Calculated properties

## tetragonal CuBeSe2 in No. 122
PET-OMat-S (machine-learned potential) results
atomic volume: 19.0 Å³/atom

## trigonal Pb2Hg2STe3 in No. 156
PBEsol results
atomic volume: 36.2 Å³/atom

## trigonal zinc(II) sulfide (ZnS) in No. 156
Stillinger-Weber (force field) results
atomic volume: 19.8 Å³/atom
experimental value: ZnS (8-layer polytype, P63mc): volume 19.71 Å³/atom (diffraction)

## LaSH in P-6m2, at 12 GPa
PBEsol results
atomic volume: 15.7 Å³/atom